Computed values

Within DFT-PBEsol, InGaAsSb (I212121) (remark: without LO-TO splitting) is found to have a top zone-centre optical mode of 232 1/cm.
Within MACE-MPA-0 (machine-learned potential), TiCuAl (P4/nmm) is found to have a mean atomic volume of 14.6 A^3/atom.
Within SevenNet-0 (machine-learned potential), Ge4S7O (P1) is found to have a bulk modulus K of 15 GPa.
Within DFT (r2SCAN), Zr2RuGe (P2_1/m) is found to have a heat of formation of -0.71 eV atom⁻¹.
Within PET-MAD-S 1.6 (machine-learned potential), Pb3SSe2 (P-3m1) is found to have a mean atomic volume of 28.6 A^3/atom.
Within DFT-PBEsol, MnFePt (Imm2) (on the lattice of MnFeNi) (remark: doubtful) is found to have a lowest optical-branch frequency at the BZ center (negative for an imaginary mode) of 201.6 1/cm.
Sr2PtCo3 (R-3m) was studied in SCAN+rVV10, where its net magnetization equals 0.74 μB/atom.
Li5NBr2 (Immm) was studied in hybrid DFT (HSE06), where its calculated E_g^dir equals 3.434 eV.
Experimentally, SnO (tetragonal, P4/nmm) has a density of 6.446 g/cm³ (273 K). tin monoxide (SnO) (Fm-3m) was studied in DFT (r2SCAN), where its theoretical density equals 6.840 g/cm³, its ⟨d_NN⟩ equals 2.538 angstrom, its lattice parameter along the a axis equals 5.076 angstrom and its avg. NN distance at the Sn site (6 neighbors) equals 2.538 angstrom.
Experiment gives NaK2AlF6 (Fm-3m) a volume of 13.36 Å³/atom (diffraction). Within DFT (r2SCAN), NaK2AlF6 (Fm-3m) is found to have a mean atomic volume of 13.2 A^3/atom.
Within MACE-MPA-0 (machine-learned potential), CoLi7 (I4/mmm) is found to have a bulk modulus K of 21 GPa.
Within DFT (r2SCAN), SiGe3C4 (P-43m) is found to have a mean atomic volume of 11.5 A^3/atom.
Within PET-OMat-S (machine-learned potential), SnPbGe2Si8 (P1) is found to have a polycrystalline shear modulus in the Voigt-Reuss-Hill approximation of 42.73 GPa, a polycrystalline Young's modulus (Hill) of 105.8 GPa, a maximum zone-centre vibrational frequency of the computational cell of 484.8 1/cm, an E_mix (ref. SnGeSi4 and PbGeSi4, both Cm) of 0.920 meV/atom, a VRH Poisson's ratio of 0.238 and a longitudinal wave speed c_L in a polycrystal of 5.499 km s⁻¹.
Within DFT-PBEsol, MoPAs (Cmc21) (-0.75% biaxial strain in the (001) plane) is found to have a lowest optical-branch frequency at the BZ center (negative for an imaginary mode) of 146.7 1/cm.
CuAl4 (R-3m) was studied in hybrid DFT (HSE06), where its electronic density of states near the Fermi level (within about 0.2 eV) equals 0.296 states/eV per atom.
Within DFT (r2SCAN), Pb2MgSnTe4 (P4mm) (remark: without LO-TO splitting) is found to have a top zone-centre optical mode of 195 1/cm.